First-principles data

With r²SCANh, we obtain for Br at the O position (site 1 of 3) in thortveitite-type Y₂Si₂O₇ (1 in every 21 substituted) a theoretical largest energy gap near the Fermi level of 4.454 eV, a theoretical gap between the highest occupied and lowest unoccupied levels of 0.959 eV, a net magnetic moment of the simulation cell (spin only) of 1 Bohr magnetons and a largest on-site spin moment of 0.139 Bohr magnetons.
With r²SCAN+D3(BJ), we obtain for a neutral O monovacancy (site 1 of 2) in K₂AuAgO₄ in Amm2 (32 atoms per supercell) (remark: doubtful: it relaxed to a cell whose proportions differ from the given one's by over 8%) a theoretical largest energy gap near the Fermi level of 0.924 eV and a theoretical gap between the highest occupied and lowest unoccupied levels of 0.924 eV.
With mBEEF, we obtain for ScVO₄ in P2/c a theoretical largest energy gap near the Fermi level of 2.357 eV and a theoretical gap between the highest occupied and lowest unoccupied levels of 2.357 eV. As measured, ScVO4 (I41/amd) has an optical gap of 3.49 eV (77 K, lowest band of the luminescence excitation spectrum).
Calculations on Ga₄NP₂As in P4̄m2 with HISS yield a theoretical largest energy gap near the Fermi level of 1.431 eV and a theoretical gap between the highest occupied and lowest unoccupied levels of 1.431 eV.
With r2SCAN meta-GGA, we obtain for Cd6SeTe5 in P1 a theoretical largest energy gap near the Fermi level of 1.025 eV and a theoretical gap between the highest occupied and lowest unoccupied levels of 1.025 eV.
With DFT-LDA, we obtain for LiAgAl₂Se₄ in I4̄ a theoretical largest energy gap near the Fermi level of 1.984 eV and a theoretical gap between the highest occupied and lowest unoccupied levels of 1.984 eV.
With DFT (PBEsol), we obtain for Ru at the Y position in rock-salt YN (1 in every 16 substituted) a theoretical largest energy gap near the Fermi level of 0.601 eV. Experiment gives undoped YN (Fm-3m) a band gap of 1.5 eV.
With HSE06 hybrid DFT, we obtain for I substituting for Te (site 1 of 2) in Cd2Zn2SeTe3 in C2 (1 in 12) a theoretical largest energy gap near the Fermi level of 1.626 eV and a theoretical gap between the highest occupied and lowest unoccupied levels of 0.000 eV.
Calculations on Bi at the Sn position (6-fold site) in a sheet of Sn₂O₃ (1 in every 12 substituted) with HSE06 hybrid DFT yield a theoretical largest energy gap near the Fermi level of 2.573 eV, a theoretical gap between the highest occupied and lowest unoccupied levels of 0.435 eV, a net magnetic moment of the simulation cell (spin only) of 1 Bohr magnetons and a largest on-site spin moment of 0.112 Bohr magnetons.
With HSE06 hybrid DFT, we obtain for V substituting for Cu in 2H-ScCuO2 in P63/mmc (12.5% V) (remark: doubtful) a theoretical largest energy gap near the Fermi level of 0.929 eV. When undoped ScCuO2 (phase not stated) is measured, the optical gap is 3.3 eV.
Calculations on Rb at the K position in KGaH in C2/m (1 in every 24 substituted) with HSE06 hybrid DFT (remark: doubtful) yield a theoretical largest energy gap near the Fermi level of 0.310 eV and a theoretical gap between the highest occupied and lowest unoccupied levels of 0.310 eV.
Calculations on Y₂CS in R3̄m with HSE06 hybrid DFT yield a theoretical largest energy gap near the Fermi level of 0.440 eV and a theoretical gap between the highest occupied and lowest unoccupied levels of 0.440 eV.